Simulation summary

With RPBE, we obtain for Ga₂HgO₄ in Fd3̄m (compare: mixture) a volume in RPBE of 12.61 Å³ per atom and a formation energy in RPBE of -1.158 eV per atom. Calculations on Heusler Cu₂DyIn (compare: mixture) with RPBE (remark: 4f levels left out) yield a volume in RPBE of 18.99 Å³ per atom and a formation energy in RPBE of -0.316 eV per atom. As measured, Cu2DyIn (Fm-3m) has a volume of 17.91 Å³/atom (diffraction). With RPBE, we obtain for Ag₆Al₄Ge₂O₁₂Sr in C2/m (compare: mixture) a volume in RPBE of 13.26 Å³ per atom and a formation energy in RPBE of -1.716 eV per atom. Calculations on In₃S₄ in Fd3̄m (compare: mixture) with RPBE yield a volume in RPBE of 25.87 Å³ per atom and a formation energy in RPBE of -0.450 eV per atom. When it is measured, the volume is 22.02 Å³/atom (diffraction). With RPBE, we obtain for B₅Sc₃Si in R32 (compare: mixture) a volume in RPBE of 11.33 Å³ per atom and a formation energy in RPBE of -0.725 eV per atom.